Computed values

* Hf$_{2}$LaNaO$_{6}$ in Imm2, no. 44: GGA-PBEsol formation enthalpy -3.38 eV/atom
* ordered In$_{0.8}$Ga$_{0.2}$Sb$_{0.2}$As$_{0.8}$ in Imm2, no. 44: GGA-PBEsol formation enthalpy -0.18 eV/atom
* ordered Sc$_{0.5}$Ga$_{0.5}$N in R$\bar{3}$m, no. 166: SevenNet-0 (machine-learned potential) formation enthalpy -0.99 eV/atom
* alpha-quartz SiO2 in P3221: RPBE (remark: doubtful: it includes the strain energy of another functional's geometry) formation enthalpy -2.52 eV/atom; vs experimental value: formation enthalpy = -910.9 kJ/mol (low quartz (α-quartz), 298 K)
* strontium disilicide in P4$_{1}$32, no. 213: revTPSS (remark: doubtful: it includes the strain energy of another functional's geometry) formation enthalpy -0.44 eV/atom; vs experimental value: SrSi2 (I41/amd): formation enthalpy = -120.9 kJ/mol (298 K, Knudsen effusion mass spectrometry and weight loss)
* ordered Sn$_{0.375}$Si$_{0.375}$Ge$_{0.25}$ in Cm, no. 8: PET-MAD-S 1.6 (machine-learned potential) formation enthalpy 0.19 eV/atom
* tribarium silicate in I4/mcm, no. 140: vdW-DF (remark: doubtful: it includes the strain energy of another functional's geometry) formation enthalpy -3.10 eV/atom
* rock-salt TiN in Fm-3m: r²SCAN formation enthalpy -1.95 eV/atom; vs experimental value: formation enthalpy = -338 kJ/mol, or -1.752 eV/atom (fcc)
* ordered GeSb$_{2}$Se$_{0.5}$Te$_{3.5}$ in Cm, no. 8: PET-MAD-S 1.6 (machine-learned potential) (remark: doubtful: it includes the strain energy of another functional's geometry) formation enthalpy -0.11 eV/atom
* aluminum monoxycarbide in R3m, no. 160: GGA-PBEsol formation enthalpy -1.10 eV/atom
* Ti2AlN in P63/mmc: GGA-PBE (remark: doubtful: it includes the strain energy of another functional's geometry) formation enthalpy -1.28 eV/atom
* ordered GeZr$_{0.5}$Ti$_{0.5}$O$_{4}$ in P2, no. 3: GGA-PBE formation enthalpy -2.36 eV/atom
* antimony selenide in Pnma, no. 62, nanosheet, 1L: PET-OMat-S+D3(BJ) (machine-learned potential) formation enthalpy -0.14 eV/atom
* tetragonal thallium indium diselenide in I4/mcm, no. 140: MACE-MPA-0 (machine-learned potential) formation enthalpy -0.54 eV/atom
* BaScGeSi in Amm2: MACE-MPA-0 (machine-learned potential) formation enthalpy -0.48 eV/atom
* ordered PbTe$_{0.25}$S$_{0.75}$ in Pm$\bar{3}$m, no. 221: r²SCAN formation enthalpy -0.57 eV/atom
* ordered Ba$_{0.5}$Sr$_{0.5}$Hf$_{0.5}$Zr$_{0.5}$O$_{3}$ in I$\bar{4}$, no. 82: MACE-MPA-0+D3(BJ) (machine-learned potential) formation enthalpy -3.55 eV/atom
* alpha-cadmium sulfate: SevenNet-l3i5 (machine-learned potential) formation enthalpy -1.36 eV/atom; vs experimental value: formation enthalpy = -933.2 kJ/mol (powder, standard thermochemical table)
* AuIn$_{4}$ in Ccce, no. 68: GGA-PBE formation enthalpy -0.13 eV/atom
* Ge$_{2}$HfO$_{16}$Si$_{4}$Sn in C2, no. 5: LDA (remark: doubtful: it includes the strain energy of another functional's geometry) formation enthalpy -2.58 eV/atom
* ordered Cs$_{0.5}$Rb$_{0.5}$NiCl$_{3}$ in P$\bar{6}$m2, no. 187: GGA-PBE formation enthalpy -1.24 eV/atom
* Ge$_{2}$Ni$_{2}$PdPtSi$_{2}$ in Pm, no. 6: BLYP formation enthalpy -0.27 eV/atom
* nickel monosilicide in Pmmn, no. 59: GGA-PBE (remark: doubtful: it includes the strain energy of another functional's geometry) formation enthalpy -0.44 eV/atom; vs experimental value: NiSi (Pnma): formation enthalpy = -86.3 kJ/mol
* BiSbTe3 in Cm: PBE+D3(BJ) formation enthalpy -0.18 eV/atom